DFT results

compound; symmetry; system; method; remark; calculated Eg [eV]; experiment
Ge₂SeTe; Pmn2₁; +2.4% biaxial strain parallel to (010), zero out-of-plane strain; GW (G₀W₀@HSE06); -; 1.2; -
CuInSnTeSe₃; P1; uniaxially strained by +1.2% along [010]; PBEsol; -; 0.2; -
CrSCl; Pmmn; -; rev-vdW-DF2+SOC; -; 0.3; -
Nb₂Co₅NiAl₄; I4/mmm; -; HSE12s; -; 0.0; -
TiMoFe₂As₄; Pm; with the lattice vectors of CrMoFe₂As₄; PBEsol; -; 0.0; -
Ba₃TiAl₂O₉; P3̄m1; -; TPSS; -; 0.0; -
Ta₂Ir₅RuGe₄; I4/mmm; -; HSE06; -; 0.0; -
Co₄Pt₅Cu; P4/mmm; (001)-plane biaxial strain: +2%; HISS; -; 0.0; -
Sc2CuO4; I4/mmm; -; HSE06; -; 0.0; -
Rb2BaZn2S4; C2/m; -; HSE06; -; 3.1; -
Au₃POSe₃; Cm; -; HSE06; -; 0.0; -
ZnGd₃O; R3̄m; with the lattice vectors of MgGd₃O; PBEsol; -; 0.0; -
Dy₂CuGa; P4/mmm; -2.25% strain along [001], no Poisson relaxation; HSE06; not the ground state; 0.0; -
Cu₂MnHfS₄; I4̄2m; -; LC-ωPBE; -; 7.6; -
Ti₄MoSi₃; Cmmm; at a pressure of 6 GPa; r2SCAN; -; 0.0; -
Ge₂TeSe₆; C2/m; (010)-plane biaxial strain: +0.8%; r²SCAN+rVV10; -; 0.0; -
AuSb; P2₁/m; -; HSE06; -; 0.0; -
In4Al3Sb7; R3m; +1.5% biaxial strain in the (0001) plane; LDA; doubtful: the gap is so narrow that the bands may be crossed or inverted; 0.0; -
ScAgSi; P6̄2m; -; r2SCAN; -; 0.0; -
Nb₂BiS₆; C2/m; (001)-plane biaxial strain: -1.5%; HSE06; -; 0.0; -
Co₂InAg₃Ru₄; Amm2; with the lattice vectors of Co₂InAg₃Cu₄; HISS; -; 0.0; -
Sr4Se3; R-3m; -; LDA (VWN); -; 0.0; -
W; -; uniaxially strained by -1.5% along [110]; HSE06; -; 0.0; unstrained W (Im-3m): band gap = 0 eV (a metal, no gap)
PuTl₃; Pm3̄m; (111)-plane biaxial strain: +1.5%; HSE06; -; 0.0; -